1. ReBe22 (space group Fd-3m): DFT (r2SCAN) shear modulus 163 GPa, E 353 GPa, Poisson's ratio (μ) 0.08, ρ 3.37 g/cm3, hydrostatic bulk modulus 141 GPa, universal elastic anisotropy index 0.01; vs experiment: density = 3.304 g/cm³ (X-ray density), bulk modulus = 155 GPa (cubic ZrZn22 type, powder, 300 K, high-pressure synchrotron x-ray diffraction)
2. Mn4Co8GeSi3 (space group R-3m): DFT (r2SCAN) shear modulus 123 GPa, E 314 GPa, Poisson's ratio (μ) 0.27, ρ 7.98 g/cm3, hydrostatic bulk modulus 231 GPa, universal elastic anisotropy index 0.58
3. Ca2O8W3 (space group Cm, No. 8): r2SCAN+U shear modulus 61.2 GPa, E 161 GPa, Poisson's ratio (μ) 0.32, ρ 7.69 g/cm3, hydrostatic bulk modulus 145 GPa, universal elastic anisotropy index 1.1
4. C8H8BF2LiN2O4 (space group P2_1/m, No. 11): r2SCAN+rVV10 shear modulus 7.1 GPa, E 18.6 GPa, Poisson's ratio (μ) 0.31, ρ 1.61 g/cm3, hydrostatic bulk modulus 16.1 GPa, universal elastic anisotropy index 1.7
5. η-MgZn2: DFT (r2SCAN) shear modulus 42.4 GPa, E 107 GPa, Poisson's ratio (μ) 0.26, ρ 5.36 g/cm3, hydrostatic bulk modulus 75.6 GPa, universal elastic anisotropy index 0.16; vs experiment: shear modulus = 32.6 GPa (single crystal, Hill average of measured single-crystal elastic constants), Young's modulus = 68.65 GPa (hexagonal Laves, polycrystal), Poisson's ratio = 0.27 (single crystal, from measured single-crystal elastic constants), bulk modulus = 60.2 GPa (single crystal, Hill average of measured single-crystal elastic constants); MgZn2 (η', distorted Ni2In (B8_2) type, P21/m): density = 4.34 g/cm³ (density from lattice constants, precipitate in Al-Zn-Mg alloy, electron diffraction)
6. F6LiOs (space group R-3, No. 148): DFT (r2SCAN) shear modulus 19.2 GPa, E 42.7 GPa, Poisson's ratio (μ) 0.11, ρ 5.16 g/cm3, hydrostatic bulk modulus 16.4 GPa, universal elastic anisotropy index 1.3
7. ordered AuTe0.5Se0.5 (space group Cm, No. 8): r2SCAN+rVV10 shear modulus 11.1 GPa, E 29.8 GPa, Poisson's ratio (μ) 0.34, ρ 10.1 g/cm3, hydrostatic bulk modulus 21.6 GPa, universal elastic anisotropy index 13
8. Nb2Ni2Rh (space group P4/mbm, No. 127): DFT (r2SCAN) shear modulus 103 GPa, E 269 GPa, Poisson's ratio (μ) 0.31, ρ 9.56 g/cm3, hydrostatic bulk modulus 233 GPa, universal elastic anisotropy index 0.09